Calculated properties

Crystal, Symmetry, measured, Method, Elastic Debye temperature [K]
Ga₂Al₄N₃P₃, "Cm, monoclinic", -, PBEsol, 574.0
SrCrF₆, "P312, trigonal", -, PBEsol+U, 258.5
strontium arsenide, "P3̄m1, trigonal", -, PBEsol, 211.1
Ti₃Rh₂Ag, "P4/mmm, tetragonal", -, PBEsol, 311.6
RbPBr6, C2/m, -, PBEsol, 103.2
NiBiSe, "Pmn2₁, orthorhombic", -, HSE06, 250.8
K₂NaGaI₄, "P2/m, monoclinic", -, PBEsol, 139.6
Li₂YAlSe₂S₂, "C2, monoclinic", -, PBEsol, 215.5
Pd₄Ge, "Cmmm, orthorhombic", -, HSE06, 296.9
K₂AuP, "Cmcm, orthorhombic", -, LDA, 187.3
Cu2CdSiO4, C2/m, -, PBEsol, 427.9
GaAl₂P₂Sb, "Imm2, orthorhombic", -, PET-OMAD-S (machine-learned potential), 358.7
Zr₂TiCu, "P4/mmm, tetragonal", -, LDA, 332.5
Sr₄Sb₂O, "I4mm, tetragonal", -, r2SCAN, 258.0
BeMgSe₂, "P4̄m2, tetragonal", -, PBEsol, 313.4
AgBO2, I-42d, -, rev-vdW-DF2, 554.3
LiCuSc₂Te₄, "I4̄2m, tetragonal", -, LDA, 125.1
MgNiGa, "I4mm, tetragonal", -, HSE06, 403.2
Sc₃HfN₄, "Cmmm, orthorhombic", -, PBEsol, 750.5
RbBiCl₃F, "Cm, monoclinic", -, HSE06, 157.6
cadmium metastannate, "P2₁/m, monoclinic", -, WC, 300.2
Ti₅AlMo₃Ni₃, "Cmm2, orthorhombic", -, MACE-MPA-0 (machine-learned potential), 350.6
Ba₃CaTe₄, "P4/mmm, tetragonal", -, PBEsol, 186.8
Ba2Fe2Rh2As3P, C2, -, PBEsol, 320.4
LiZn₂GaS₄, "I4̄2m, tetragonal", -, HSE06, 357.2
TiIrGe, "P6̄m2, hexagonal", "TiIrGe (Pnma): Debye temperature = 399 K (polycrystal, calorimetric, T^3 term of low-temperature specific heat)", PBEsol, 364.8
InGaPoSe₂, "Cc, monoclinic", -, r2SCAN, 159.6
YAgCu, I4mm, -, HSE06, 253.7
RbAlSi, P-6m2, -, GAM, 316.7
NiNbAl2, P4/mmm, -, PBEsol, 524.2
K₂Be₂PAs, "P6̄m2, hexagonal", -, PBEsol, 428.0
TaW₅, "Cmmm, orthorhombic", -, HISS, 382.6